First-principles data

formula	symmetry	case	method	result	experimental value
Rh2Zn5	R-3m	-	r²SCAN	bulk modulus 128 GPa	-
GdCo4Sn6	I-42m	-	r²SCAN	bulk modulus 111 GPa	-
Cs2PtAs2	Cmcm	-	r²SCAN	computed band gap 0.99 eV	-
Al4CO4	Cmc21	-	SCAN	formation energy -2.55 eV/atom	formation enthalpy -2303 kJ/mol (powder, 298.15 K, vapour pressure measurements)
BiMoO4	Pna2_1	-	HSE	computed band gap 0.32 eV	-
BaAlSi5O2N7	P1	-	a learned potential, at 300 K with vibrations, on a structure that the potential relaxed and DFT didn't	volume at 300 K with vibrations by a learned potential 12.18 Å³ per atom	-
Bi12GeO20	I23	-	DD-RSH-CAM with spin-orbit coupling	computed excess of the least direct gap over the band gap by DD-RSH-CAM 0.29 eV	-
(2 1 1)-oriented Ti3Nb2Mo surface	P2_1/m	-	r²SCAN	work function 4.49 eV	-
Ba3Ir4Ga4	I-43m	-	r²SCAN	density 9.86 g/cm³; energy above competing phases 54 meV/atom; cohesive energy 4.73 eV/atom; states at Fermi level 0.82 per eV per atom	-
Sc2Ge2O7	Fd-3m	(100) surface	r²SCAN	surface energy 2.25 J/m2	-
AgMgGaSe3	C222_1	-	HSE	computed band gap 2.06 eV	-
NbGe2	P6_222	-	r²SCAN	volume 16.2 Å³/atom	-